Simulation summary

When Y₂SiS in #141 is calculated with SevenNet-l3i5 (machine-learned potential), the formation energy is -1.4 eV per atom.
When Cs₄CuAg₃O₄ in #42 is calculated with r²SCAN, the B0 is 25 GPa.
When scandium(III) telluride (Sc₂Te₃) in #148 is calculated with MACE-MPA-0 (machine-learned potential), the cell volume per atom is 31 Å³/atom. In the lab, Sc2Te3 (Fddd) shows a volume of 29.41 Å³/atom (298 K, diffraction).
When a neutral missing Ge atom (v_Ge) (site 11 of 15) in Ge₁₅Si in #1 (32-atom simulation cell, Ge-rich chemical potentials) is calculated with optB86b-vdW (remark: doubtful: it includes the strain energy of another functional's geometry), the defect formation enthalpy ΔHf is 1.8 eV.
When Zr-site W (W_Zr) in Hf₃Zr₃NbN₈ in #166 (1 out of 6) is calculated with r²SCAN, the electronic DOS in a window of about ±0.4 eV centered on the Fermi energy is 0.255 states/eV per atom.
When a Hf₅Zn₃(110) slab in #123 (4.5-Å-thick slab) is calculated with HSE06, the calculated band-gap energy is 0.0 eV.
When a neutral missing O atom (v_O) (site 3 of 8) in Ag₂Te₃Mo₃O₁₆ in #5 (24 atoms per supercell) is calculated with HSE06 (remark: doubtful), the calculated width of the largest electronic gap close to EF is 2.095 eV. As measured, undoped Ag2Te3Mo3O16 (C2) has a band gap of 2.85 eV.
When Mg₃Ga₂Al in #72 is calculated with PBEsol, the lowest optical phonon frequency at Γ (imaginary shown as negative) is 78.34 cm⁻¹.
When Au₂Ag₃ in #12 is calculated with MS-B86bl, the electronic DOS in a window of about ±0.4 eV centered on the Fermi energy is 0.264 states/eV per atom.
When a neutral Pt vacancy (site 3 of 3) in HfPt3Se6Te2 in P3m1 (36-atom cell, from the pure elements) is calculated with SevenNet-0 (machine-learned potential) (remark: doubtful: it includes the strain energy of another functional's geometry), the defect formation enthalpy ΔHf is 1.7 eV.
We ran LDA on a rock salt indium arsenide(110) slab (12.0-Å-thick slab) and found that its E_vac − EF is 4.9 eV. In the lab, InAs (F-43m) shows a work function of 4.9 eV (single crystal, (110) face, cleaved facet).
We ran HSE06 on neutral interstitial O (Oᵢ) in La₄YLuO₉ in #8 (30 atoms per supercell) and found that its maximum host-atom displacement Δr_max is 1.090 angstrom.
We ran HSE06 on Li2BaGeO4 in I-42m and found that its lattice parameter a is 5.381 angstrom, its lattice parameter c is 7.167 angstrom, its crystallographic density Dx is 4.607 g/cm³, its ⟨dNN⟩ is 1.954 angstrom and its closest atom–atom distance is 1.766 angstrom.
When a RuCo₂Al(110) slab in #225 (8.2-Å-thick slab) is calculated with LDA, the E_vac − EF is 5.2 eV.
When CaRuCoSi2 in I-4m2 is calculated with r²SCAN, the lattice parameter a is 4.026 angstrom and the lattice parameter c is 9.818 angstrom.
We ran PET-MAD-S 1.6 (machine-learned potential) on Cl substituting for C (next to 3 Al and 3 Zr) in Al4Zr2C5 in R-3m (1 in 20) and found that its substitutional energy is -0.2 eV.
When a neutral missing Al atom (v_Al) in C15 PuAl₂ (24 atoms per supercell) is calculated with B3PW91 (remark: doubtful), the total spin magnetic moment of the cell is 0.000 μ_B and the largest atomic spin magnetic moment is 5.059 μ_B.
We ran r2SCAN+D3(BJ)-ATM on neutral B at an interstitial site (Bᵢ) in Ba₂Pt₃ZnSi₄ in #115 (supercell size: 30 atoms, reference: pure elements) and found that its defect formation enthalpy ΔHf is 1.1 eV.
When a Cu₂NiO₃(100) slab in #59 (7.9-Å-thick slab) is calculated with r²SCAN (remark: not the ground state), the calculated band-gap energy is 0.2 eV.
When neutral H at an interstitial site (Hᵢ) in CaSc₂Pd₂ in #127 (30 atoms per supercell) is calculated with WC, the electronic DOS in a window of about ±0.4 eV centered on the Fermi energy is 0.817 states/eV per atom.
We ran r²SCAN on Co₃Ni₂Ag in #187 and found that its net magnetization is 1.1 μB/atom.
We ran PBEsol on a Hg₃ZnSe₄(100) slab in #121 (12.0-Å-thick slab) and found that its electron affinity χ is 5.3 eV.
We ran PBEsol on a neutral P-on-As antisite in AlB2PAs2 in Imm2 (30-atom cell) and found that its calculated width of the largest electronic gap close to EF is 0.513 eV and its calculated highest occupied to lowest unoccupied eigenvalue gap is 0.513 eV.
We ran PBEsol on SnGe₂SiTe₂S₆ in #1 and found that its E_mix (ref. SnGe₂SiTe₈ and SnGe₂SiS₈, both P-4) is 13.48 meV/atom.